| Formula | Symmetry | Theory | Volume [Å3/atom] | measured |
|---|---|---|---|---|
| MgSc2Te4 | R-3m, #166 | r²SCAN+rVV10 | 29 | - |
| Rb3PSe4 | R3c, #161 | DFT-r2SCAN | 35 | - |
| Al4SiTe4 | I-4, #82 | DFT-PBE | 30 | - |
| CaGeSe2 | R-3m, #166 | DFT-r2SCAN | 25 | - |
| CsAg2AuS2 | C2/m, #12 | r²SCAN+rVV10 | 28 | - |
| Li2CuAlP2 | I-42d | DFT-r2SCAN | 15 | - |
| orthorhombic BaCu2S2 | - | DFT-r2SCAN | 19 | volume = 19.67 Å³/atom (diffraction) |
| RbTaB2O6 | Cm, #8 | DFT-r2SCAN | 14 | - |
| CuGa2SbTe2 | I-4m2 | DFT-r2SCAN | 28 | - |
| Be2PdS3 | P42/mmc, #131 | DFT-r2SCAN | 16 | - |
| Rb2PtCl6 | Fm-3m, #225 | r²SCAN+rVV10 | 26 | volume = 26.82 Å³/atom (diffraction) |
| SrGa2O4 | P6322, #182 | DFT-HSE06 | 15 | SrGa2O4 (P21/c): volume = 14.42 Å³/atom (diffraction) |
| CsGaF4 | P4/mmm, #123 | DFT-r2SCAN | 16 | - |
| SrSn3 | I4mm, #107 | DFT-r2SCAN | 31 | - |
| SrCu2O3 | Pmmm | rev-vdW-DF2 | 13 | - |
| ZnAlCl4 | P-3, #147 | DFT-r2SCAN | 28 | - |
| Al2CTe | I-42d, #122 | DFT-r2SCAN | 19 | - |
| Sc3Ir3GeP2 | P-62m, #189 | DFT-r2SCAN | 16 | - |
| K5CuAs2 | P63/mmc, #194 | r²SCAN+rVV10 | 33 | volume = 29.38 Å³/atom (diffraction) |
| BaAu2(SO4)4 | C2/m, #12 | r²SCAN+rVV10 | 16 | - |
| Ta2O5 | I41/amd, #141 | DFT-r2SCAN | 14 | Ta2O5 (Pmmm): volume = 12.73 Å³/atom (diffraction) |
| Eu2SnBr6 | P-3m1, #164 | r²SCAN+rVV10 | 32 | - |
| La2Os2I | P63/mmc, #194 | r²SCAN+rVV10 | 29 | - |
| Li4Ca3(CO3)5 | C2, #5 | DFT-r2SCAN | 11 | - |
| NdRe6Si2 | I4/mmm, #139 | DFT-r2SCAN | 16 | - |
| BaTb2O4 | Pnma, #62 | DFT-r2SCAN | 16 | - |
| Sr2IrNbO6 | I4/m, #87 | r²SCAN+rVV10 | 13 | - |
| CsHBr2 | I4/mcm, #140 | r²SCAN+rVV10 | 33 | - |
| Ni2CoMnO6 | R3 | r²SCAN+U | 9 | - |
| CsWF7 | Pa-3, #205 | DFT-r2SCAN | 17 | - |
| Li2BaBi2 | I4/mmm | DFT-PBE | 29 | - |
| Cs2HfF6 | Fm-3m | DFT-r2SCAN | 22 | Cs2HfF6 (P-3m1): volume = 19.65 Å³/atom (diffraction) |